Pb₂HfSnO₆ in P4/mmm, no. 123 | HSE06 | theoretical band gap E_g 3.65 eV
Ba₆NiAg in P-31c, no. 163 | r²SCAN | cell volume per atom 52.0 A^3/atom
YAgTe₂ in P-3m1, no. 164 | PBEsol | C33 98.56 GPa | C44 23.23 GPa | Poisson's ratio ν_H in the Hill approximation 0.326 | longitudinal acoustic velocity (polycrystalline average) 3.587 km s⁻¹ | speed of sound (shear waves, polycrystal) 1.821 km s⁻¹ | Θ_D (elastic) 202.2 K
Cs₂GeCl₂At₂ in I4/mmm, no. 139 | PBEsol (remark: without LO-TO splitting) | ω_max(Γ) 134 1/cm
PtCu3 in P4/nmm, +2.4% biaxial strain in the (001) plane | TM | density of states within about 0.2 eV of the Fermi energy 0.474 states/eV per atom
AgCu₃Sn₃ in I4mm, no. 107 | PBEsol | density of states within about 0.2 eV of the Fermi energy 0.382 states/eV per atom
TiPd₂O₆ in P-31m, no. 162 | MS2 (remark: doubtful) | harmonic average of the effective mass of holes over crystal directions 1.206 m₀
C₁₄H₈AuSb₆O₂ in P-1, no. 2, at 3 GPa | HSE06+D3(BJ) | theoretical band gap E_g 0.00 eV
Mg₈SeTe₇ in Fmm2, no. 42, (100) in-plane biaxial strain of -0.75% | PBEsol | CBM effective mass 0.18 m₀
ZrTa₂CrC₄ in R3m, no. 160 | r²SCAN | ρ 10.33 g/cm³ | nearest-neighbor distance averaged over all atoms 2.200 Å | lattice parameter a 3.183 Å | unit-cell parameter c 30.41 Å | ⟨d⟩ from the Ta site to its 6 NNs 2.229 Å
BiTlF6 in Fm-3m, +2.4% uniaxial strain along [001] | HLE17 (remark: doubtful) | harmonic average of the effective mass of holes over crystal directions 0.930 m₀
NiPS3 in C2/m, +2% uniaxial strain along [100] | HSEsol | theoretical band gap E_g 2.66 eV [measured: NiPS3 (C2/m): optical gap 1.8 eV (roughly, the onset of absorption above weak d–d peaks, between 10 and 400 K, by spectroscopic ellipsometry, on a single crystal)]
ZnMnF₆ in P312, no. 149 | WC (remark: doubtful) | harmonic average of the effective mass of holes over crystal directions 5.731 m₀
InGa₂TeSe₂ in P3m1, no. 156, (0001) in-plane biaxial strain of -2% | LDA | theoretical smallest direct gap 0.484 eV
LiAgScAlSe₄ in Ama2, no. 40 | r²SCAN | theoretical band gap E_g 0.82 eV
Mg₂CuGaSe₄ in I-4, no. 82, at 4 GPa | r²SCAN | strong-absorption onset (α = 10 μm⁻¹) 2.680 eV | R at 589 nm 21.79 % | optical constant n at 589 nm 2.744 | optical constant k at λ = 589 nm 0.127 | optical constant n at 193 nm 2.761 | optical constant k at λ = 193 nm 1.793
Pd₅PbGe in P4/mmm, no. 123 | r²SCAN | E_f -0.42 eV atom⁻¹
silver pyrosilicate in P2/c, no. 13 | optB88-vdW (remark: doubtful: it includes the strain energy of another functional's geometry) | E_f -1.25 eV atom⁻¹
Mo2S2SeTe, sheet | r²SCAN | CBM effective mass 0.53 m₀
Ga₂SiGeO₆ in P31m, no. 157, at 9 GPa | DSH | theoretical smallest direct gap 6.777 eV
PdAgGa₂ in P4/mmm, no. 123 | HSE03 | density of states within about 0.2 eV of the Fermi energy 0.250 states/eV per atom
C20H16Br4InS8Se8 in P-1 | r²SCAN+D3(BJ) | d_max from In to its first coordination shell 2.534 Å
ZnNi₂Br₆ in P-31m, no. 162, with the lattice vectors of CdNi₂Br₆ | r²SCAN+rVV10 | C44 5.03 GPa | largest local spin magnetic moment μ_spin 1.549 μB | Poisson's ratio ν_H in the Hill approximation 0.233
NaSnBi in P63mc | PBEsol+SOC (remark: doubtful: it includes the strain energy of another functional's geometry) | E_f -0.15 eV atom⁻¹
MgHg2ZnTe4 in R3m | WC | cell volume per atom 32.2 A^3/atom
CH₄N₂Te in P4/nmm, no. 129 | PBEsol | theoretical band gap E_g 2.76 eV
ZrTiPd₂Cu₂Al₂ in P-4m2, no. 115 | HSE06 (remark: doubtful: it includes the strain energy of another functional's geometry) | E_f -0.66 eV atom⁻¹
CaZrP2O8 in C2/m | HSE06 | ⟨d⟩ from the Ca site to its 6 NNs 2.460 Å
V2C in Pnma | SevenNet-l3i5 (machine-learned potential) | cell volume per atom 11.0 A^3/atom [measured: V2C (Pbcn): volume 10.99 Å³/atom (diffraction)]
Zr2CrTi2Mn in Cmcm | PBEsol | cell volume per atom 16.1 A^3/atom
Ba₄PtP in P2/m, no. 10 | HSE06 | theoretical band gap E_g 0.00 eV
Ni₃Ga in I4/mmm, no. 139 | optB86b-vdW | mean magnitude of the group velocity on the Fermi surface 1.826 10⁵ m/s